Simulation summary

With hybrid DFT (HSE06), we obtain for NbS3Tl (space group P63mc, #186) a calculated band gap of 0.56 eV.
Calculations on BaLaLiO6W (space group P1, #1) with hybrid DFT (HSE06) yield a calculated band gap of 4.70 eV.
With r²SCAN+rVV10, we obtain for Cl2F5Fe2Rb (space group Cmcm, #63) a calculated band gap of 2.00 eV.
Calculations on HgNa2O2 (space group I4/mmm, #139) with r²SCANh yield a calculated band gap of 2.81 eV.
With DFT (PBE), we obtain for Ag3Bi2Cs3 (space group R-3m, #166) a calculated band gap of 1.06 eV.
With hybrid DFT (HSE06), we obtain for Cu2ZnTiS4 (space group I-4) a calculated band gap of 2.34 eV.
Calculations on Br7Ir3Te (space group P3m1, #156) with hybrid DFT (HSE06) yield a calculated band gap of 2.30 eV.
With hybrid DFT (HSE06), we obtain for CsLi2RbSi4 (space group Imma, #74) a calculated band gap of 1.32 eV.
With hybrid DFT (HSE06), we obtain for AgLuS2 (space group R-3m, #166) a calculated band gap of 3.07 eV.
Calculations on RaSr2TeO6 (space group R3m) with an optimally tuned hybrid with spin-orbit coupling yield a calculated band gap of 5.85 eV.
With hybrid DFT (HSE06), we obtain for In(OH)3·H2O (space group Pc, #7) a calculated band gap of 5.14 eV.
Experiment gives EuS (Fm-3m) an optical gap of 1.65 eV (absorption edge). Calculations on rock-salt EuS with HSE06+D3 yield a calculated band gap of 0.39 eV.
With hybrid DFT (HSE06), we obtain for Br2RbTl (space group R-3m, #166) a calculated band gap of 4.17 eV.
In the lab, Ba2CdTeO6 (I4/m) shows a band gap of 3.3 eV (powder, diffuse reflectance). Calculations on Ba2CdTeO6 (space group Fm-3m) with hybrid DFT (HSE06) yield a calculated band gap of 2.87 eV.
With DFT (r2SCAN), we obtain for H2Mn3Na4S6 (space group Cm, #8) a calculated band gap of 1.93 eV.
As measured, Ag3AsS3 (R3c) has a band gap of 2.0 eV (approximate). Calculations on Ag3AsS3 (space group R3c, #161) with hybrid DFT (HSE06) yield a calculated band gap of 1.77 eV.
Calculations on CaZn(CO3)2 (space group R-3) with DFT (PBE) yield a calculated band gap of 3.97 eV.
With DFT (PBE), we obtain for BeO4PbSi (space group P1, #1) a calculated band gap of 3.98 eV.
Calculations on Fe2O6W (space group I41/amd, #141) with DFT (PBE) yield a calculated band gap of 1.00 eV.
With hybrid DFT (HSE06), we obtain for AgBi2AuS4 (space group C2/c) a calculated band gap of 1.67 eV.
With r²SCAN+U, we obtain for BaLaMn2O6 (space group Fm-3m, #225) a calculated band gap of 0.00 eV.
With DFT (PBE), we obtain for GaS8Ti4 (space group F-43m, #216) a calculated band gap of 0.00 eV.
With DFT (r2SCAN), we obtain for Al6CeCo (space group P4/mmm, #123) a calculated band gap of 0.00 eV.
With DFT (PBEsol), we obtain for Ba4Na9O (space group R3, #146) a calculated band gap of 0.00 eV.
Calculations on GeHf3O7 (space group R3m, #160) with DFT (PBE) yield a calculated band gap of 3.30 eV.
Experimentally, Ba2BiLaO6 (monoclinic double perovskite, C2/m) has an optical gap of 1.77 eV (powder, diffuse reflectance). With G0W0 with spin-orbit coupling, we obtain for Ba2BiLaO6 (space group R-3, #148) a calculated band gap of 4.20 eV.
Calculations on AlLiS4Si (space group I-4, #82) with DD-RSH-CAM yield a calculated band gap of 5.42 eV.
Calculations on AlLuO3 (space group R3c, #161) with hybrid DFT (HSE06) yield a calculated band gap of 7.01 eV.
In experiments on CsF (Fm-3m), the band gap is 10.0 eV. Calculations on B2 CsF with hybrid DFT (HSE06) yield a calculated band gap of 7.99 eV.
Calculations on F4Fe2Mn3O4 (space group R3m, #160) with r²SCAN+U yield a calculated band gap of 1.28 eV.
Calculations on Cs2PtAs2 (space group Cmcm) with hybrid DFT (HSE06) yield a calculated band gap of 1.53 eV.
With DD-r²SCANH with spin-orbit coupling, we obtain for CaF6Sr2 (space group Immm, #71) a calculated band gap of 12.39 eV.